PBE run on Cu7MnAs4 (space group P-42m), at 1 GPa finished: magnetization M = 0.2 Bohr magnetons per atom
r2SCAN run on Mn3NiN (space group P4/mmm) finished: magnetization M = 1.9 Bohr magnetons per atom
PBE run on TiV2NbO8 (space group Pmmm), -0.8% uniaxial strain along [100] finished: magnetization M = 0.2 Bohr magnetons per atom
r2SCAN run on Sr2CrTeO6 (space group P-1) finished: magnetization M = 0.0 Bohr magnetons per atom
PBE run on Mn4SeTe3 (space group P4mm), -1% biaxial strain in the (001) plane finished: magnetization M = 0.0 Bohr magnetons per atom
PBE run on Fe2Co2PtNi (space group P4mm) finished: magnetization M = 1.7 Bohr magnetons per atom
PBE+U run on V3GeO8 (space group C2) finished: magnetization M = 0.2 Bohr magnetons per atom
PBE run on Co4Al3C2 (space group P4/mmm) finished: magnetization M = 0.1 Bohr magnetons per atom
PBE run on PdNi3 (space group Cmmm), +1% uniaxial strain along [001] finished: magnetization M = 0.6 Bohr magnetons per atom; vs lab value: unstrained Ni0.75Pd0.25 (alloy, Fm-3m): saturation moment per atom 0.59 μB
mBJ run on NiCO3 (space group R-3c), +4.5% shear strain between [11-20] and [1-100] finished: magnetization M = 0.0 Bohr magnetons per atom
TASK run on Cs2MnTe2 (space group Ibam) finished: magnetization M = 1.0 Bohr magnetons per atom
RPBE run on Fe6TeSe5 (space group R3), at 4 GPa finished: magnetization M = 0.0 Bohr magnetons per atom
PBEsol run on LaCeO3 (space group P3m1), +1.6% biaxial strain in the (0001) plane finished: magnetization M = 0.2 Bohr magnetons per atom
LDA run on NiPt (space group P-6m2), +3.6% uniaxial strain along [0001] finished: magnetization M = 0.5 Bohr magnetons per atom; vs lab value: unstrained Ni0.5Pt0.5 (alloy, Fm-3m): saturation moment per atom 0.22 μB (average moment per atom)
PBE run on Nb8Co3Zn (space group C222) finished: magnetization M = 0.0 Bohr magnetons per atom
LDA run on Al2MnNi (space group P4/mmm), -4.5% biaxial strain in the (100) plane finished: magnetization M = 0.5 Bohr magnetons per atom; vs lab value: unstrained Ni0.5Mn0.5Al (alloy, Pm-3m): saturation moment per atom 0.385 μB (4 K, vibrating sample magnetometry)
HSE06 run on La4PdNiO8 (space group C2/m) (remark: not the ground state) finished: magnetization M = 0.1 Bohr magnetons per atom
WC run on Sn2HfRuO6 (space group P4/mmm) finished: magnetization M = 0.1 Bohr magnetons per atom
PBE+U run on BaB2VO6 (space group R-3) finished: magnetization M = 0.1 Bohr magnetons per atom
PBEsol run on Mn2VSbS5, 2D slab finished: magnetization M = 1.2 Bohr magnetons per atom
r2SCAN run on RuPb2TaO6 (space group Fm-3m) finished: magnetization M = 0.1 Bohr magnetons per atom
MS2 run on LiFe6SnGe3 (space group R3m), -1.6% biaxial strain in the (0001) plane finished: magnetization M = 0.8 Bohr magnetons per atom
r2SCAN run on V3C2F (space group P-4m2), on the lattice of Ti3C2F finished: magnetization M = 0.6 Bohr magnetons per atom
PBE+U run on Cs2SrCo2F8 (space group R-3m) finished: magnetization M = 0.5 Bohr magnetons per atom